DFT results

[r2SCAN+rVV10] La2BiO2 in I4/mmm, Nb substituting for La, 1 in 10: substitutional energy = 4.05 eV
[WC] orthorhombic LaYCo2(010) surface in Amm2, 10.0 Å thick film: density of states N(E) averaged over approximately E_F ± 0.2 eV = 1.103 states/eV per atom
[r²SCAN] Ba2SrO3 in Fddd, S substituting for O (site 1 of 2), 1 in 12 (remark: doubtful): substitutional energy = 1.49 eV
[HSE06] monoclinic Y2Se3 (yttrium(III) selenide) in C2/c, (010) surface plane, 18.0 Å thick film: surface energy γ = 0.43 J/m²
[r²SCAN] TaNi3 in P63/mmc, (0001) surface, 8.5 Å film: surface energy γ = 2.42 J/m²
[PET-OMat-S (machine-learned potential)] tetragonal MoRu2Si in P4/mmm, neutral Mo vacancy defect, 32-atom supercell, referenced to the pure elements: formation enthalpy = 2.47 eV
[HSE03] hcp silver: calculated bandgap = 0.00 eV [observed: Ag (Fm-3m): band gap 0 eV (a metal, no gap)]
[PET-OMAD-S (machine-learned potential)] trigonal La6AuAg2(10-10) surface in P-3m1, 9.4 Å thick film: surface energy γ = 0.75 J/m²
[PET-OMat-S (machine-learned potential)] monoclinic MgLi2SiSe2S2 in C2: atomic volume = 22.0 Å³/atom
[LDA] B2 NiMn in Pm-3m: density of states N(E) averaged over approximately E_F ± 0.4 eV = 0.687 states/eV per atom, spin polarisation in the vicinity of the Fermi level = -46.49 %, maximum site-projected spin moment = 3.734 μ_B
[PBEsol] monoclinic HfZr2NbN4 in P2/m, O incorporated on the N sublattice (next to 2 Hf, 1 Nb and 3 Zr), 1 in every 16 substituted: substitutional energy = -1.27 eV
[AM05] monoclinic Co2Ni3Al2(100) surface in C2/m, 7.5 Å thick film (remark: doubtful: it includes the strain energy of another functional's geometry): surface energy γ = 2.77 J/m²
[r²SCAN] SnGe4 in Cm, In substituting for Sn (site 1 of 2), 1 in 6: unit cell dimension a = 13.72 Å, unit-cell parameter b = 4.115 Å, lattice parameter c = 10.18 Å, average nearest-neighbor distance at the 4-coordinate dopant site = 2.610 Å, volumetric strain based on volume per atom = -0.138 %
[r²SCAN] tetragonal Pt9Sn2Bi in P4/mmm: unit cell dimension a = 4.070 Å, lattice parameter c = 12.14 Å
[HSE06] cubic Sc4C3 in I-43d, Bi incorporated on the Sc sublattice, 1 in every 16 substituted: calculated largest gap near E_F = 1.245 eV, calculated HOMO-LUMO energy gap ΔE_HL = 1.245 eV
[PBEsol] Cd2HgSTe2 in I-4m2: elastic tensor component C44 = 20.33 GPa, Poisson's ratio (Hill) = 0.361, aggregate compressional wave velocity V_P = 3.225 km/s, polycrystalline transverse sound velocity = 1.505 km/s, Θ_D (elastic) = 160.7 K